First-principles data

| Compound | Symmetry | Case | Method | Remark | Result | experimental value |
|---|---|---|---|---|---|---|
| monoclinic Rb4OsO4 | C2/m | - | MACE-MPA-0+D3(BJ) (machine-learned potential) | - | polycrystalline shear modulus in the Voigt-Reuss-Hill approximation 13.24 GPa; Young's modulus (Voigt–Reuss–Hill average) 34.77 GPa; VRH Poisson's ratio 0.313; polycrystalline longitudinal sound velocity 3.089 km/s; polycrystalline transverse sound velocity 1.612 km/s; Debye characteristic temperature from elastic data 192.9 K | - |
| tetragonal SrPtGa2Si | I4mm | under an applied pressure of 2.5 GPa | DFT-LDA | - | electronic DOS in a window of about ±0.2 eV centered on the Fermi energy 0.391 states/eV per atom | - |
| tetragonal Au2AlBSe4 | I-4 | with the lattice vectors of Ag2AlBSe4 | GGA-PBEsol | doubtful: the gap is so narrow that the bands may be inverted | average electron effective mass 0.05 mₑ | - |
| trigonal La2Al3LuO9 | P3m1 | - | GGA-PBEsol | - | volume 11.9 A^3/atom | - |
| orthorhombic Ni2Ru2Al5Si3 | Fmm2 | - | r2SCAN meta-GGA | - | volume 14.8 A^3/atom | - |
| rhombohedral Sr3Ca5Ni2S12 | R32 | under biaxial strain of -0.8% in the (11-20) plane | HSE06 hybrid DFT | - | theoretical Eg (direct) 1.022 eV | - |
| rhombohedral Al7P2As3Sb2 | R3m | - | GGA-PBEsol | - | theoretical Eg (direct) 0.478 eV | - |
| cubic Ru6CoCu | Pm-3 | - | GAM | doubtful | magnetic moment 0.54 μB per atom | - |
| S | Pm-3m | at 1.5 GPa | GGA-PBEsol | doubtful | mean Fermi velocity ⟨vF⟩ 15.23 10⁵ m/s | - |
| cubic MnNi3S4 | P-43m | with the lattice vectors of ZnNi3S4 | PBEsol+DMFT | - | largest long-lived d-shell local moment in the paramagnetic state 0.095 μ_B; maximum instantaneous local moment of a d shell 1.971 μ_B; quasi-particle mass in units of the bare band mass 1.315 | - |
| TiPbSe | P4/nmm | - | PET-OMAD-S (machine-learned potential) | - | formation energy -0.29 eV per atom | - |
| tetragonal Ag2Li2TiS4 | I-42m | under uniaxial strain of +1% in the [001] direction | PBE0 | - | theoretical energy band gap 3.68 eV | - |
| cubic Ag | Im-3m | - | EAM (force field) | - | volume 17.2 A^3/atom | Ag (Fm-3m): volume = 16.87 Å³/atom (diffraction) |
| trigonal TiWAl10 | P312 | - | MACE-MPA-0 (machine-learned potential) | - | volume 15.4 A^3/atom | - |
| tetragonal LiInGeS4 | I-4 | - | WC | - | average electron effective mass 0.35 mₑ | - |
| Ni2PdAl | P4/mmm | on the lattice of PdPt2Al | PBEsol+SOC | - | magnetic moment 0.17 μB per atom | - |
| wurtzite CdSe | P63mc | +2.25% shear, axes [0001] and [11-20] | r2SCAN meta-GGA | - | mh* (harmonic average over directions) 0.269 mₑ; strain energy per atom 0.587 meV/atom; σ_shear 0.289 GPa | unstrained CdSe (P63mc): hole mass = 0.6 m_e (density-of-states) |
| T-YNbO4 | - | under biaxial strain of -1% in the (001) plane | r2SCAN meta-GGA | - | strong-absorption onset (α = 10 μm⁻¹) 4.812 eV; reflectance at 589 nm 14.56 %; refractive index at a wavelength of 589 nm 2.234; optical extinction coefficient at a wavelength of 589 nm 0.000; refractive index at a wavelength of 193 nm 2.522; optical extinction coefficient at a wavelength of 193 nm 0.829 | - |
| OsGaO4 | P21/c | - | MACE-MPA-0 (machine-learned potential) | - | softest optical mode frequency at q = 0 (negative if unstable) 99.41 cm⁻¹ | - |
| UWN4 | P4/mmm | +0.5% biaxial strain in the (001) plane | SevenNet-l3i5 (machine-learned potential) | - | softest optical mode frequency at q = 0 (negative if unstable) -215.5 cm⁻¹ | - |
| Ba2Zr2N5 | P4/mmm | - | SG4 | - | electronic DOS in a window of about ±0.2 eV centered on the Fermi energy 0.668 states/eV per atom | - |
| tetragonal K2BaPtO4 | I-4m2 | (001)-plane biaxial strain: +2%, cell clamped out of plane | r2SCAN meta-GGA | - | electronic DOS in a window of about ±0.2 eV centered on the Fermi energy 1.429 states/eV per atom; strain energy per atom 8.070 meV/atom; average in-plane stress (tensile positive) 3.603 GPa | - |
| UFeGa5 | P4/mmm | - | HSE06 hybrid DFT | - | maximum site-projected spin moment 2.055 μ_B | - |
| Ti2W2AgCu5 | P4mm | - | WC | - | magnetic moment 0.04 μB per atom | - |
| tetragonal Fe6CoPt2Ni | P4mm | under an applied pressure of 5 GPa | r2SCAN meta-GGA | - | volume 12.2 A^3/atom | - |
| W2CoPt | Pmmm | on the lattice of W2IrPt | GGA-PBEsol | - | bulk modulus B0 229 GPa | - |
| trigonal NbW4Si3C8 | P3m1 | - | PET-MAD-S 1.6 (machine-learned potential) | - | volume 11.9 A^3/atom | - |
| orthorhombic Ba3CdO4 | Cmmm | with the lattice vectors of Ba3SrO4 | r2SCAN meta-GGA | - | average electron effective mass 0.34 mₑ | - |
| orthorhombic WPd3Rh5 | Imm2 | - | r2SCAN+rVV10 | doubtful: it includes the strain energy of another functional's geometry | formation energy -0.08 eV per atom | - |
| orthorhombic Zr2Ru3PdSi2Ge | Amm2 | - | HSEsol | doubtful: the average over energy may be far from the value at the Fermi level itself, and can even change the other way | electronic DOS in a window of about ±0.2 eV centered on the Fermi energy 0.441 states/eV per atom | - |
| rhombohedral Ta2Si5C7 | R3m | with the lattice vectors of Ti2Si5C7 | GGA-PBEsol | - | theoretical energy band gap 0.00 eV | - |
| Ru6Rh6CuNi3 | Fmm2 | - | SevenNet-l3i5 (machine-learned potential) | without LO-TO splitting | maximum zone-center phonon frequency (no LO-TO splitting) 251 cm⁻¹ | - |